Within SevenNet-l3i5 (machine-learned potential), Mo$_3$Si$_8$W [#12] (remark: without LO-TO splitting) is found to have an ω$_{max}$(Γ) of 468 cm-1.

CrNbO$_{10}$Se$_2$ [#75] was studied in CHGNet 0.3.0 (machine-learned potential) (remark: without LO-TO splitting), where its ω$_{max}$(Γ) equals 755 cm-1.

Within rev-vdW-DF2, h-boron nitride [#194] (shear strain of +2.25% between the [1$\bar{1}$00] and [11$\bar{2}$0] directions) (remark: without LO-TO splitting) is found to have an ω$_{max}$(Γ) of 1360 cm-1. In experiments on unstrained BN (hexagonal, AA' stacking, P63/mmc), the highest zone-centre phonon is 1366 cm⁻¹ (Raman spectroscopy).

A sheet of MoTe2 (-2.4% biaxial strain in its plane) was studied in PET-OMat-S (machine-learned potential) (remark: without LO-TO splitting), where its ω$_{max}$(Γ) equals 292 cm-1.

BeSiZr [#194] (-1.5% equibiaxial strain in (10$\bar{1}$0)) was studied in PBEsol (remark: without LO-TO splitting), where its ω$_{max}$(Γ) equals 693 cm-1.

Within EAM (force field), MoTa$_3$ [#123] (-0.75% equibiaxial strain in (001)) (remark: without LO-TO splitting) is found to have an ω$_{max}$(Γ) of 202 cm-1.

Within PBEsol, GeSi [#51] (remark: without LO-TO splitting) is found to have an ω$_{max}$(Γ) of 486 cm-1. In the lab, Si0.5Ge0.5 (diamond-type random alloy, Fd-3m) shows a highest zone-centre phonon of 490 cm⁻¹ (film, 300 K, Raman scattering).

Within PET-MAD-S 1.6+D3(BJ) (machine-learned potential), a sheet of PtS2 (remark: without LO-TO splitting) is found to have an ω$_{max}$(Γ) of 321 cm-1.

HgS$_5$Zn$_4$ [#160] was studied in PET-MAD-S 1.6 (machine-learned potential) (remark: without LO-TO splitting), where its ω$_{max}$(Γ) equals 335 cm-1.

Within r²SCAN, Si$_5$Sn [#156] (-2.4% equibiaxial strain in (0001)) (remark: without LO-TO splitting) is found to have an ω$_{max}$(Γ) of 498 cm-1.

Within optB86b-vdW, RhRu$_3$ [#221] (remark: without LO-TO splitting) is found to have an ω$_{max}$(Γ) of 180 cm-1.

SrAs2O6 [P-31m] (at 4 GPa) was studied in PET-OMat-S (machine-learned potential) (remark: without LO-TO splitting), where its ω$_{max}$(Γ) equals 730 cm-1.

Within PBEsol+D3, AsCdIZn [#160] (remark: without LO-TO splitting) is found to have an ω$_{max}$(Γ) of 259 cm-1.

Within PBEsol, Ge$_2$LaNi$_2$ [#139] (remark: without LO-TO splitting) is found to have an ω$_{max}$(Γ) of 244 cm-1.

NbMoS4 [P-6m2] was studied in PBE+D3(BJ) (remark: without LO-TO splitting), where its ω$_{max}$(Γ) equals 445 cm-1.

Ag$_5$CdSn$_2$ [#25] was studied in PET-MAD-S 1.6 (machine-learned potential) (remark: without LO-TO splitting), where its ω$_{max}$(Γ) equals 151 cm-1.

O$_4$Pb$_3$Zn [#99] was studied in MACE-MPA-0+D3(BJ) (machine-learned potential) (remark: without LO-TO splitting), where its ω$_{max}$(Γ) equals 479 cm-1.

Al$_2$BaHfO$_6$ [#123] (external pressure of 10 GPa) was studied in PBEsol (remark: without LO-TO splitting), where its ω$_{max}$(Γ) equals 906 cm-1.

As2Te2Se [R3m] (on the lattice of As2Te2S) was studied in SevenNet-l3i5+D3(BJ) (machine-learned potential) (remark: without LO-TO splitting), where its ω$_{max}$(Γ) equals 225 cm-1.

Hg$_3$SeTe$_5$Zn$_3$ [#156] was studied in Stillinger-Weber (force field) (remark: without LO-TO splitting), where its ω$_{max}$(Γ) equals 290 cm-1.

Within PET-OMAD-S (machine-learned potential), AlGa$_2$In$_3$P$_6$ [#21] (remark: without LO-TO splitting) is found to have an ω$_{max}$(Γ) of 408 cm-1.

B1 cadmium selenide (uniaxial strain ∥ [111]: +2.4%) was studied in PBEsol (remark: without LO-TO splitting), where its ω$_{max}$(Γ) equals 104 cm-1. When unstrained CdSe (wurtzite, P63mc) is measured, the zone-centre TO phonon is 166 cm⁻¹ (A1 (E parallel to c)).

Hf2Rh3Pt3B2 [P4mm] was studied in MACE-MPA-0 (machine-learned potential) (remark: without LO-TO splitting), where its ω$_{max}$(Γ) equals 627 cm-1.

cinnabar (mercuric sulfide) (-3% biaxial strain in (0001), no Poisson relaxation) was studied in PBE+D3(BJ) (remark: without LO-TO splitting), where its ω$_{max}$(Γ) equals 316 cm-1. In experiments on unstrained HgS (P3121), the highest zone-centre phonon is 342 cm⁻¹ (Raman and infrared spectroscopy).